First-principles data

Q: What does PET-OMAD-S (machine-learned potential) give for CdZn₃Sn₂O₈ (space group R3̄m) (remark: without LO-TO splitting)?
A: The top zone-centre optical mode is 654 cm^-1.

Q: What does DFT-PBEsol give for SrMgIn₂ (space group Fm3̄m) (remark: without LO-TO splitting)?
A: The top zone-centre optical mode is 151 cm^-1.

Q: What does PET-OMAD-S (machine-learned potential) give for Ru3CuAl4 (space group P4/mmm) (remark: without LO-TO splitting)?
A: The top zone-centre optical mode is 362 cm^-1.

Task: estimate the DFT-PBEsol result for beta-TaNO (space group P2₁/c) (remark: without LO-TO splitting).
Answer: top zone-centre optical mode 829 cm^-1
In the lab, it shows a highest zone-centre phonon of 835 cm⁻¹ (powder, Raman at ambient conditions).

Task: estimate the PET-OMAD-S+D3(BJ) (machine-learned potential) result for HgZn₂SeTe₂ (space group Imm2) (remark: without LO-TO splitting).
Answer: top zone-centre optical mode 231 cm^-1

Task: estimate the DFT-HSE06 result for A15 Mo₃Ir (+2% uniaxial strain along [111], other dimensions held) (remark: without LO-TO splitting).
Answer: top zone-centre optical mode 204 cm^-1

Task: estimate the DFT-r2SCAN result for CdIn2PbO6 (space group R3) (remark: without LO-TO splitting).
Answer: top zone-centre optical mode 596 cm^-1

Q: What does DFT-HSE06 give for Co₂GaGe (space group Fm3̄m) (+4.5% biaxial strain in the (001) plane, other dimensions held) (remark: without LO-TO splitting)?
A: The top zone-centre optical mode is 188 cm^-1.

Q: What does DFT-r2SCAN give for WCoCu (space group Imm2) (on the lattice of WCoPt) (remark: without LO-TO splitting)?
A: The top zone-centre optical mode is 207 cm^-1.

Task: estimate the r2SCAN+D3(BJ) result for H₄GeNCl₃ (space group R3) (remark: without LO-TO splitting).
Answer: top zone-centre optical mode 3417 cm^-1

Task: estimate the DFT-HSE06 result for AuGaS₂ (space group I4̄2d) (on the lattice of AgGaS2) (remark: without LO-TO splitting).
Answer: top zone-centre optical mode 348 cm^-1

Q: What does DFT-PBEsol give for InGa2Al2P5 (space group I-4m2) (remark: without LO-TO splitting)?
A: The top zone-centre optical mode is 446 cm^-1.

Q: What does DFT-HSE06 give for PtGe2 (space group Fm-3m) (on the lattice of PtSn2) (remark: without LO-TO splitting)?
A: The top zone-centre optical mode is 88 cm^-1.

Task: estimate the DFT-r2SCAN result for InGa₃As₂Sb₂ (space group Amm2) (remark: without LO-TO splitting).
Answer: top zone-centre optical mode 232 cm^-1

Q: What does DFT-PBEsol give for Pt₂Te (space group P6₃/mmc) (remark: without LO-TO splitting)?
A: The top zone-centre optical mode is 170 cm^-1.

Q: What does DFT-PBEsol give for TiSiC₂ (space group P6₃mc) (remark: without LO-TO splitting)?
A: The top zone-centre optical mode is 790 cm^-1.

Task: estimate the DFT-r2SCAN result for TaRh2 (space group Cmcm) (-3.6% biaxial strain in the (010) plane, other dimensions held) (remark: without LO-TO splitting).
Answer: top zone-centre optical mode 266 cm^-1

Task: estimate the DFT-PBEsol result for MgHgO₂ (space group R3̄m) (+2% uniaxial strain along [1-100]) (remark: without LO-TO splitting).
Answer: top zone-centre optical mode 662 cm^-1

Q: What does DFT-PBEsol give for Mg₂CdZnO₄ (space group P4̄m2) (-1% uniaxial strain along [001]) (remark: without LO-TO splitting)?
A: The top zone-centre optical mode is 602 cm^-1.

Task: estimate the PBE0+SOC result for Cd₂GaBiO₆ (space group R3) (on the lattice of Cd2AlBiO6) (remark: without LO-TO splitting).
Answer: top zone-centre optical mode 717 cm^-1

Task: estimate the PET-OMat-S (machine-learned potential) result for CoAl (space group Pmmn) (remark: without LO-TO splitting).
Answer: top zone-centre optical mode 367 cm^-1

Q: What does PET-OMat-S (machine-learned potential) give for Nb₅Ru (space group P4/mmm) (-0.8% uniaxial strain along [100]) (remark: without LO-TO splitting)?
A: The top zone-centre optical mode is 239 cm^-1.

Task: estimate the EAM (force field) result for WAl₅ (space group R32) (+3.6% uniaxial strain along [1-100]) (remark: doubtful: it relaxed to a cell whose proportions differ from the given one's by over 8%; without LO-TO splitting).
Answer: top zone-centre optical mode 270 cm^-1

Q: What does WC give for Li2InAlSe4 (space group I-4) (remark: without LO-TO splitting)?
A: The top zone-centre optical mode is 375 cm^-1.